Calculated properties

Calculations on Sr₂AcRuO₆ (P2₁/c) with r2SCAN yield a field gradient Vzz (Sr) of -5.71 ×10²¹ V/m², a field gradient's asymmetry (Sr) of 0.50, a quadrupole coupling size (Sr) of 42.1 MHz, a highest NQR line (Sr) of 6.87 MHz, a field gradient Vzz (Ac) of 12.1 ×10²¹ V/m² and a field gradient's asymmetry (Ac) of 0.66.
With r2SCAN, we obtain for ScHf (Pmmn) a shear modulus of 44.8 GPa, a Young's modulus of 113 GPa, a Poisson ratio of 0.27, a density of 7.98 g/cm³, a hydrostatic bulk modulus of 80.7 GPa and a universal anisotropy index of 0.06.
Calculations on C₂₄H₄₂As₂Br₂Pd (P1̄) with HSE06 yield a calculated least direct gap of 3.36 eV and a calculated band gap with spin-orbit coupling of 3.21 eV.
Calculations on Pd₆Au₂Zn (C2/m) with r2SCAN (remark: metallic, and in good metals electrons carry most of the heat) yield a bulk over shear modulus of 3.72, a longitudinal sound speed of 4.20 km/s, a transverse sound speed of 1.87 km/s, a mean sound speed of 2.11 km/s, a Debye temperature of 253 K and a minimum lattice thermal conductivity of 0.72 W/(m K).
With r2SCAN+rVV10, we obtain for In₃SiF₇ (Cm) a hole mass (at 2° from c) of 0.62 m_e, a hole mass (along b) of 1.0 m_e and a hole mass (at 2° from the normal to the bc plane) of 13 m_e.
With r2SCAN, we obtain for LaPd₄Cu₂Al (R3̄m) an interband ε2 (3 eV) of 11 and an interband ε2 (5 eV) of 5.5.
Calculations on C15H11Br2CuN2O (P-1) with r2SCAN+rVV10 yield an energy above hull of 272 meV/atom, a cohesive energy of 5.09 eV/atom and a density of 2.14 g/cm³.
With r2SCAN, we obtain for ScPt₂Au (P4/mmm) a volume of 16 Å³ per atom.
With r2SCAN, we obtain for Y₄MgZnAl₂ (R3̄m) a nearest neighbours (Y–Zn) of 3.02 Å, a nearest neighbours (Y–Al) of 3.07 Å and a nearest neighbours (Y–Mg) of 3.19 Å.
Calculations on NaSr₃FeO₆ (R3̄c) with r2SCAN+U yield a mean electron effective mass of 5.70 electron masses.
With r2SCAN, we obtain for La₂Ni₃Ge (P6̄m2) a shear modulus of 29.5 GPa, a Young's modulus of 80.0 GPa, a Poisson ratio of 0.35, a density of 7.24 g/cm³, a hydrostatic bulk modulus of 90.4 GPa and a universal anisotropy index of 0.20.
Calculations on Y₄GeTe₂Se (P2/m) with r2SCAN+rVV10 yield a colour CIELAB (L*) of 62, a colour CIELAB (a*) of 0.00, a colour CIELAB (b*) of 2 and a colour CIELAB (C*) of 2.
Calculations on ScMn₂Co₉ (R3̄m) with r2SCAN yield a formation energy of -0.1 eV per atom.
Calculations on LaPdPtAl (P6̄m2) with r2SCAN yield a calculated band gap with spin-orbit coupling of 0.00 eV.
With r2SCAN, we obtain for K₄Mo₅O₁₅(SeO₃)₂·2H₂O (C2) a volume of 15 Å³ per atom. In experiments on it, the volume is 14.45 Å³/atom (293 K, diffraction).
With r2SCAN, we obtain for PuZrF₆ (Fm3̄m) a calculated whole band gap of the insulating spin of 7.91 eV.